Calculated properties

Experiment gives Cu3NbSe4 (P-43m) a smallest direct gap of 2.45 eV (powder, optical absorption). When sulvanite copper niobium selenide (single point on the r2SCAN geometry) is calculated with HSE06, the computed minimum direct band gap is 2.74 eV. In experiments on CdCl2 (R-3m), the volume is 24.94 Å³/atom (diffraction). When rhombohedral CdCl$_{2}$ (cadmium chloride) in R$\bar{3}$m, rhombohedral is calculated with vdW-DF3-opt2, the atomic volume is 25 Å^3/atom.